Simulation summary

Crystal & Space group & Case & Theory & Remark & Result & expt. \\
\hline
delta-Al3Pd2 & - & - & WC & - & electronic DOS in a window of about ±0.2 eV centered on the Fermi energy 0.234 states/eV per atom & - \\
BiSbS3 & - & nanosheet, biaxially strained in plane by -1.6% & HSE06@PBE & doubtful & electron affinity (EA) 4.92 eV & - \\
WCl6 & Im-3m & +1% biaxial strain in the (001) plane, other dimensions held & r2SCAN+rVV10 & - & average nearest-neighbor distance 2.290 Å; minimum first-shell coordination distance d_min of W 2.288 Å; largest W–ligand distance in the first coordination shell 2.291 Å & - \\
Rb2GeSe3 & C2/m & +3% biaxial strain in the (001) plane & PBE0@PBE & - & computed direct band gap 3.307 eV & - \\
Fe2Co & R32 & -2.25% biaxial strain in the (0001) plane & SCAN & - & electronic DOS in a window of about ±0.2 eV centered on the Fermi energy 1.295 states/eV per atom & - \\
cesium-I & - & - & LDA & - & average volume per atom 100.3 A^3/atom & volume 111.66 Å³/atom (78 K, diffraction) \\
NiCu & Pmmn & under biaxial strain of +1.5% in the (001) plane & rSCAN & - & magnetic moment per atom 0.19 μB per atom & - \\
Pd2Pt2GeSi3 & Pm & - & vdW-DF-cx & - & electronic DOS in a window of about ±0.2 eV centered on the Fermi energy 0.285 states/eV per atom & - \\
KZnLaH6 & P3m1 & +1.5% shear strain between [0001] and [1-100] & PBEsol & - & static relative permittivity 25.1 & - \\
Al2AsSb & F-43m & under biaxial strain of -1.5% in the (001) plane, other dimensions fixed & HSE06@PBE & - & computed bandgap energy 1.22 eV & - \\
HgSnSb2Te5 & P3m1 & - & rev-vdW-DF2 & - & average volume per atom 31.4 A^3/atom & - \\
antimony selenide (Sb2Se3) & Pnma & under biaxial strain of +0.75% in the (100) plane & PBE+D3(BJ) & - & computed bandgap energy 0.81 eV & unstrained Sb2Se3 (Pnma): band gap 1.15 eV \\
HfO2 & Pca21 & -1.6% uniaxial strain along [010] & PBEsol & - & E(ε) − E(0) 2.835 meV atom⁻¹; σ_uniaxial (tensile > 0) -5.122 GPa & - \\
Pb2NbTiO6 & P4/mmm & - & PET-OMat-S (machine-learned potential) & - & average volume per atom 13.3 A^3/atom & - \\
Ge2Si5C5 & Cm & at 1.5 GPa & MACE-MPA-0 (machine-learned potential) & doubtful: it relaxed to a cell whose proportions differ from the given one's by over 8% & average volume per atom 12.5 A^3/atom & - \\
Cu3Au-type MnPt3 & - & pressure: 3 GPa & PBEsol & - & average volume per atom 14.3 A^3/atom & MnPt3 (Pm-3m) at ambient pressure: volume 14.83 Å³/atom (diffraction) \\